DFT results

| crystal | symmetry | case | functional | volume per atom [Å³/atom] | observed |
|---|---|---|---|---|---|
| NaTl2ScF6 | Fm-3m | - | r2SCAN+rVV10 | 15 | - |
| AuRb₂ | Fm3̄m | - | DFT-r2SCAN | 48 | - |
| AsCuLi₂ | F4̄3m | - | r2SCAN+rVV10 | 13 | - |
| YPd2Bi | Fm-3m | - | DFT-r2SCAN | 20 | - |
| LaSi₂Zn₂ | I4/mmm | - | DFT-PBEsol | 18 | - |
| thallium hafnium chloride | Fm3̄m | - | r2SCAN+rVV10 | 27 | - |
| As₃Ca₃Tl | Pnma | - | DFT-r2SCAN | 26 | - |
| monoclinic GaInO₃ | C2/m | - | r2SCAN+rVV10 | 12 | GaInO3 (P63/mmc): volume = 11.42 Å³/atom (diffraction) |
| Hg₂S₆Ta₃ | P6̄m2 | - | vdW-DF-cx | 21 | - |
| LaC6 | R-3m | - | DFT-r2SCAN | 11 | - |
| Br₆HfRb₂ | P3̄m1 | - | r2SCAN+rVV10 | 33 | - |
| FO₂RbSe | Pna2₁ | no spin | DFT-r2SCAN | 18 | - |
| lithium disulfide | P6₃/mmc | - | r2SCAN+rVV10 | 16 | - |
| LiSnSb | F-43m | - | DFT (LDA) | 23 | - |
| hexagonal RuScSi | - | - | DFT-r2SCAN | 15 | - |
| C₄Th₃Y | Pm3̄m | - | DFT-r2SCAN | 18 | - |
| half-Heusler AlLiSi | - | - | DFT-r2SCAN | 17 | volume = 17.38 Å³/atom (diffraction) |
| Y2SbO2 | I4/mmm | - | DFT-r2SCAN | 20 | - |
| lithium thiophosphate | I4̄2m | - | DFT-r2SCAN | 20 | - |
| orthorhombic SrSnO3 | Pnma | - | r2SCAN+rVV10 | 13 | volume = 13.13 Å³/atom (diffraction) |
| Ge₂Na₄S₆Sn | C2 | - | DFT-r2SCAN | 23 | - |
| K₂O₇Si₂Sn₂ | P3̄m1 | - | DFT-r2SCAN | 16 | - |
| AsMnRh | P4/nmm | - | DFT-r2SCAN | 15 | AsMnRh (P-62m): volume = 15.02 Å³/atom (diffraction) |
| indium bismuthide | P4/nmm | - | r2SCAN+rVV10 | 29 | volume = 29.88 Å³/atom (diffraction) |